{"compound": "wurtzite CuCl", "method": "GGA-PBE", "lowest q = 0 optical phonon frequency ν_opt (minus sign if imaginary) [1/cm]": 46.41}
{"compound": "TiZrPb2O6", "space_group": "#38", "method": "GGA-PBEsol", "lowest q = 0 optical phonon frequency ν_opt (minus sign if imaginary) [1/cm]": -57.38, "average electronic part of the relative permittivity": 6.675, "static refractive index n(0) averaged over directions": 2.584, "expt.": "PbZr0.5Ti0.5O3 (alloy, P4mm): refractive index = 2.54 (film, ellipsometry at 633 nm); PbZr0.5Ti0.5O3 (perovskite, P4mm): electronic permittivity = 5.64 (film, spectroscopic ellipsometry)"}
{"compound": "TiKPCl", "space_group": "#160", "method": "LDA", "lowest q = 0 optical phonon frequency ν_opt (minus sign if imaginary) [1/cm]": 115.8}
{"compound": "Al4PAs3", "space_group": "Amm2", "system": "+3.6% shear strain between [001] and [010]", "method": "MACE-MPA-0 (machine-learned potential)", "lowest q = 0 optical phonon frequency ν_opt (minus sign if imaginary) [1/cm]": 80.76}
{"compound": "hcp Ir", "space_group": "#194", "system": "(0001) in-plane biaxial strain of +2%", "method": "GFN1-xTB (tight binding)", "lowest q = 0 optical phonon frequency ν_opt (minus sign if imaginary) [1/cm]": 68.36}
{"compound": "cubic perovskite TiSrO3", "method": "r2SCAN+rVV10", "lowest q = 0 optical phonon frequency ν_opt (minus sign if imaginary) [1/cm]": -41.24}
{"compound": "ordered GaTe0.5Se0.5", "space_group": "#187", "method": "PBE+D3(BJ)", "lowest q = 0 optical phonon frequency ν_opt (minus sign if imaginary) [1/cm]": 18.98}
{"compound": "Ruddlesden-Popper TiSr2O4", "system": "(100) in-plane biaxial strain of +0.75%", "method": "GGA-PBEsol", "lowest q = 0 optical phonon frequency ν_opt (minus sign if imaginary) [1/cm]": 107.9}
{"compound": "W2NbTaS8", "space_group": "#187", "method": "GFN1-xTB (tight binding)", "lowest q = 0 optical phonon frequency ν_opt (minus sign if imaginary) [1/cm]": 10.36}
{"compound": "WHfNa2O6", "space_group": "#5", "method": "PET-OMat-S (machine-learned potential)", "lowest q = 0 optical phonon frequency ν_opt (minus sign if imaginary) [1/cm]": 92.25}
{"compound": "NiPdSi2", "space_group": "#99", "system": "at a pressure of 4.5 GPa", "method": "PET-MAD-S 1.6 (machine-learned potential)", "lowest q = 0 optical phonon frequency ν_opt (minus sign if imaginary) [1/cm]": 148.7}
{"compound": "TiWO4", "space_group": "#44", "method": "GGA-PBEsol", "lowest q = 0 optical phonon frequency ν_opt (minus sign if imaginary) [1/cm]": 121.2}
{"compound": "ZnHgSeTe", "space_group": "#160", "method": "GGA-PBE", "lowest q = 0 optical phonon frequency ν_opt (minus sign if imaginary) [1/cm]": 33.93}
{"compound": "Ge7C", "space_group": "#146", "method": "SevenNet-l3i5 (machine-learned potential)", "lowest q = 0 optical phonon frequency ν_opt (minus sign if imaginary) [1/cm]": 62.77}
{"compound": "Ba2Sn3", "space_group": "Immm", "method": "GGA-PBE", "lowest q = 0 optical phonon frequency ν_opt (minus sign if imaginary) [1/cm]": 37.95}
{"compound": "Ge3S5Se", "space_group": "P3m1", "method": "PBE+D3(BJ)", "lowest q = 0 optical phonon frequency ν_opt (minus sign if imaginary) [1/cm]": 25.02}
{"compound": "HfZrPb2O6", "space_group": "#6", "method": "MACE-MPA-0+D3(BJ) (machine-learned potential)", "lowest q = 0 optical phonon frequency ν_opt (minus sign if imaginary) [1/cm]": -58.45}
{"compound": "ordered Si0.5Ge0.5", "space_group": "#160", "system": "(0001) in-plane biaxial strain of -0.5%", "method": "Tersoff (force field)", "lowest q = 0 optical phonon frequency ν_opt (minus sign if imaginary) [1/cm]": 170.6}
{"compound": "YLaO3", "space_group": "#156", "method": "GGA-PBEsol", "lowest q = 0 optical phonon frequency ν_opt (minus sign if imaginary) [1/cm]": 119.6, "average electronic part of the relative permittivity": 4.714, "static refractive index n(0) averaged over directions": 2.171, "Δn (ne − no)": -0.039}
{"compound": "Pt2Si", "space_group": "#225", "method": "GGA-PBEsol", "lowest q = 0 optical phonon frequency ν_opt (minus sign if imaginary) [1/cm]": 163.0}
{"compound": "Zn2Hg3Se2Te3", "space_group": "#160", "method": "PET-OMAD-S (machine-learned potential)", "lowest q = 0 optical phonon frequency ν_opt (minus sign if imaginary) [1/cm]": 15.19}
{"compound": "α-Zr", "system": "(10-10) in-plane biaxial strain of +3%", "method": "EAM (force field)", "lowest q = 0 optical phonon frequency ν_opt (minus sign if imaginary) [1/cm]": 82.88}
{"compound": "KO", "space_group": "#189", "method": "GGA-PBEsol", "lowest q = 0 optical phonon frequency ν_opt (minus sign if imaginary) [1/cm]": 105.7, "average electronic part of the relative permittivity": 2.622, "static refractive index n(0) averaged over directions": 1.619, "Δn (ne − no)": 0.068}
{"compound": "AgLi2", "space_group": "#191", "method": "PET-OMat-S (machine-learned potential)", "lowest q = 0 optical phonon frequency ν_opt (minus sign if imaginary) [1/cm]": -95.79}